Computed values

Compound & Space group & System & Functional & Remark & Volume per atom [Å3/atom] & lab value \\
\hline
ordered Ge$_{0.5}$Sn$_{0.5}$S$_{0.5}$Se$_{0.5}$ & R3m & - & PET-OMat-S (machine-learned potential) & - & 24.7 & - \\
ordered Na$_{0.5}$Li$_{0.5}$Te & P6$_3$/mmc & 1.5 GPa & SevenNet-0+D3(BJ) (machine-learned potential) & doubtful: it relaxed to a cell whose proportions differ from the given one's by over 8% & 25.5 & - \\
ordered Ge$_{1.5}$Si$_{1.5}$N$_4$ & P$\bar{6}$ & biaxial ε$_∥$ = -1%, (0001) plane & PBE+D3 & - & 11.4 & - \\
PbGe3 & R3m & - & PBE & - & 28.5 & - \\
face-centered cubic titanium & - & - & PBEsol & - & 16.7 & Ti (P63/mmc): volume 17.64 Å³/atom (diffraction) \\
ordered Sn$_{0.25}$Ge$_{0.5}$Si$_{0.25}$O$_2$ & Pmmm & ε_[010] = +2%, uniaxial & MACE-MPA-0+D3(BJ) (machine-learned potential) & - & 10.0 & - \\
wurtzite aluminum antimonide & - & biaxial ε$_∥$ = +1.5%, (0001) plane & MS2 & - & 30.1 & unstrained AlSb (F-43m): volume 28.86 Å³/atom (diffraction) \\
HfTiVN$_3$ & P3m1 & - & PBE & - & 10.1 & - \\
RbTlBr$_4$ & P2$_1$/c & - & PET-OMat-S (machine-learned potential) & - & 39.6 & - \\
C14 Laves phase NbFe$_2$ & P6$_3$/mmc & - & PBE & - & 13.0 & - \\
B2 ScRu & Pm-3m & at 2 GPa & TPSS & - & 16.1 & ScRu (Pm-3m) at ambient pressure: volume 16.43 Å³/atom (diffraction) \\
Ti3SSe5 & P3m1 & - & rev-vdW-DF2 & - & 21.0 & - \\
LiBiO$_2$ & R$\bar{3}$m & - & BLYP & - & 14.5 & LiBiO2 (Ibam): volume 14.51 Å³/atom (diffraction) \\
NaCuO & I4/mmm & - & RPBE & - & 16.6 & volume 15.27 Å³/atom (diffraction) \\
NiAs-type titanium monotelluride & P6$_3$/mmc & - & r2SCAN & - & 21.3 & volume 20.34 Å³/atom (diffraction) \\
tetragonal tin monoxide & - & biaxial ε$_∥$ = -1.6%, (001) plane & PBE+D3(BJ) & - & 17.1 & unstrained SnO (P4/nmm): volume 17.48 Å³/atom (diffraction) \\